Calculated properties

MgPb3S2Se2 (space group R3m); HSE06; volume: 25.7 Å³/atom
Mg2Sc2Co (space group I4/mmm); MACE-MPA-0 (machine-learned potential); volume: 20.2 Å³/atom
Co2GeS4 (space group I-42m, #121); HSE06 (remark: doubtful: it relaxed to a cell whose proportions differ from the given one's by over 8%); volume: 21.3 Å³/atom
CrB-type tantalum monoboride, uniaxial [001] strain of +0.75%; optB88-vdW; volume: 11.4 Å³/atom [measured: unstrained TaB (Cmcm): volume = 11.21 Å³/atom (diffraction)]